First-principles data

We ran SevenNet-0 (machine-learned potential) on TaSbS5 in I4mm and found that its ΔHf is -0.15 eV per atom.
We ran PET-MAD-S 1.6+D3(BJ) (machine-learned potential) on AlSc2YN4 in R3m, no. 160 and found that its bulk modulus B is 197 GPa.
We ran DFT (PBEsol) on AlPtFeMn in F-43m, no. 216 and found that its elastic stiffness c12 is 183.2 GPa, its elastic stiffness c44 is 132.3 GPa, its maximum local spin moment is 2.896 μ_B, its ν_VRH is 0.323, its isotropic aggregate VP is 5.475 km s⁻¹ and its isotropic aggregate VS is 2.799 km s⁻¹.
When CoRh6Dy4Si6 in Im-3m, no. 229 is calculated with DFT (PBE), the volume is 16.7 A^3/atom.
When Sr2AuGaO4 in P4/mmm is calculated with PBE+D4, the electronic density of states near the Fermi level (within about 0.2 eV) is 0.145 states/eV per atom.
When ordered ZnS0.5Se0.5 in P-4m2, no. 115 is calculated with optB88-vdW, the volume is 21.5 A^3/atom.
When ordered Sn0.75Si0.25O2 in C2/m, no. 12 is calculated with HSE06 hybrid DFT, the calculated VBM–CBM gap is 3.17 eV.
When Ti2Si3C5 in P3m1, no. 156 (uniaxial strain ∥ [0001]: +1%) is calculated with HSE06 hybrid DFT (remark: doubtful: it includes the strain energy of another functional's geometry), the elastic strain energy is 1.461 meV/atom.
When an ultrathin sheet of BiSnSbSe4 is calculated with HSE06@PBE (remark: doubtful), the ionisation energy is 5.67 eV.
We ran r²SCAN+D3(BJ) on ordered In0.875Ga0.125Te0.5Se0.5 in Pm, no. 6 (uniaxial strain ∥ [100]: -2%) and found that its a is 7.023 Å, its cell parameter along the b axis is 4.167 Å, its lattice constant c is 17.43 Å, its ρ_calc is 5.534 g cm⁻³, its average distance from each atom to its closest neighbor is 2.675 Å and its smallest first-neighbour distance of gallium is 2.489 Å.
When ZrCd2 in I4/mmm is calculated with DFT (PBE), the calculated VBM–CBM gap is 0.00 eV.
When Cu2CoNi in I-4m2 is calculated with DFT (PBE), the electronic density of states near the Fermi level (within about 0.2 eV) is 1.214 states/eV per atom, the average Fermi velocity is 2.199 10⁵ m/s, the near-EF spin polarization is -72.75 % and the maximum local spin moment is 1.598 μ_B.
When ordered In0.5GaAl0.5O3 in R3, no. 146 is calculated with DFT (PBE), the static dielectric constant ε0 is 15.0.
When ordered Ge0.375Si0.625 in Cm, no. 8 is calculated with PET-MAD-S 1.6 (machine-learned potential), the ΔHf is 0.00 eV per atom.
When GaAlN2 in P3m1 (-1% uniaxial strain along [0001]) is calculated with DFT (PBEsol), the elastic strain energy is 1.188 meV/atom and the σ_uniaxial (tensile > 0) is -3.370 GPa.
When ordered LiTa0.5Nb0.5O3 in R3, no. 146 (+1% equibiaxial strain in (0001)) is calculated with DFT (PBE), the elastic strain energy is 1.211 meV/atom and the avg. in-plane stress (+ = tension) is 2.100 GPa.
When Zn4MgCaAs4 in P2/m, no. 10 is calculated with PET-OMAD-S (machine-learned potential), the lowest zone-centre optic mode frequency (negative when imaginary) is 60.72 cm^-1.
When Ge2AlTaO6 in P4/mmm, no. 123 is calculated with DFT (PBEsol), the calculated minimum direct energy gap is 1.259 eV.
When NiFeO2 in P4/mmm, no. 123 (-1.5% equibiaxial strain in (001)) is calculated with MACE-MPA-0 (machine-learned potential), the elastic strain energy is 3.986 meV/atom and the avg. in-plane stress (+ = tension) is -4.375 GPa.
We ran DFT (PBE) on NbZr3C4 in Pm-3m, no. 221 and found that its ΔHf is -0.85 eV per atom.
When Cu2InAlO4 in P-3m1 is calculated with WC, the G_VRH is 40.54 GPa, the isotropic Young's modulus in the Voigt–Reuss–Hill (VRH) scheme is 111.4 GPa, the elastic stiffness c11 is 195.6 GPa, the elastic stiffness c12 is 83.26 GPa and the elastic stiffness c13 is 108.4 GPa.
We ran DFT (PBEsol) on CrTeO6 in P4mm, no. 99 and found that its a is 5.167 Å, its lattice constant c is 3.860 Å, its ρ_calc is 4.441 g cm⁻³ and its average distance from each atom to its closest neighbor is 1.765 Å.
We ran DFT (PBEsol) on D022 Al3Nb and found that its volume is 15.7 A^3/atom.
In experiments on unstrained Ru (P63/mmc), the volume is 13.57 Å³/atom (diffraction). When hexagonal close-packed Ru (-3.6% equibiaxial strain in (11-20)) is calculated with EAM (force field), the volume is 13.3 A^3/atom.
When a sheet of CuF2 (on the lattice of AgF2) is calculated with HSE06 hybrid DFT (remark: doubtful: this k-mesh is coarse for a metal), the CBM depth below vacuum is 5.48 eV.
We ran r2SCAN meta-GGA on AlPtCoTi in Pmmm, no. 47 (-2.4% equibiaxial strain in (001)) and found that its electronic density of states near the Fermi level (within about 0.2 eV) is 0.442 states/eV per atom, its average Fermi velocity is 4.043 10⁵ m/s, its near-EF spin polarization is 66.91 % and its maximum local spin moment is 1.479 μ_B.
When ordered In0.5Sc0.5N in I-42d, no. 122 is calculated with DFT (PBE), the harmonic average of the effective mass of holes over crystal directions is 1.657 mₑ.
When ordered SrZr0.5Ti0.5O3 in Amm2, no. 38 (at a pressure of 2 GPa) is calculated with DFT (PBEsol), the maximum first-shell bond length around zirconium is 2.078 Å and the ΔV/V0 is -1.357 %.
We ran DFT (PBEsol) on Zn3PSb in Pmm2 (+2.4% biaxial strain in the (001) plane) (remark: doubtful) and found that its elastic strain energy is 6.492 meV/atom.
When Ti (P63/mmc) is measured, the shear modulus is 45 GPa (polycrystal, 298 K, commercial purity, grade 1, typical, torsion). When Ti (hcp, P63/mmc) is measured, the Young's modulus is 116 GPa. When Ti in Fm-3m is calculated with AM05, the electronic density of states near the Fermi level (within about 0.2 eV) is 1.651 states/eV per atom, the average Fermi velocity is 3.538 10⁵ m/s, the G_VRH is 37.75 GPa, the isotropic Young's modulus in the Voigt–Reuss–Hill (VRH) scheme is 102.0 GPa, the elastic stiffness c11 is 139.8 GPa and the elastic stiffness c12 is 101.8 GPa.
We ran PBE+D3(BJ) on ordered CdSe0.5S0.5 in P-4m2, no. 115 (uniaxial [100] strain of +2%, laterally clamped) and found that its harmonic average of the effective mass of holes over crystal directions is 0.219 mₑ.
When ZnFeCo4S8 in F-43m is calculated with PET-OMat-S (machine-learned potential), the lowest zone-centre optic mode frequency (negative when imaginary) is 133.4 cm^-1.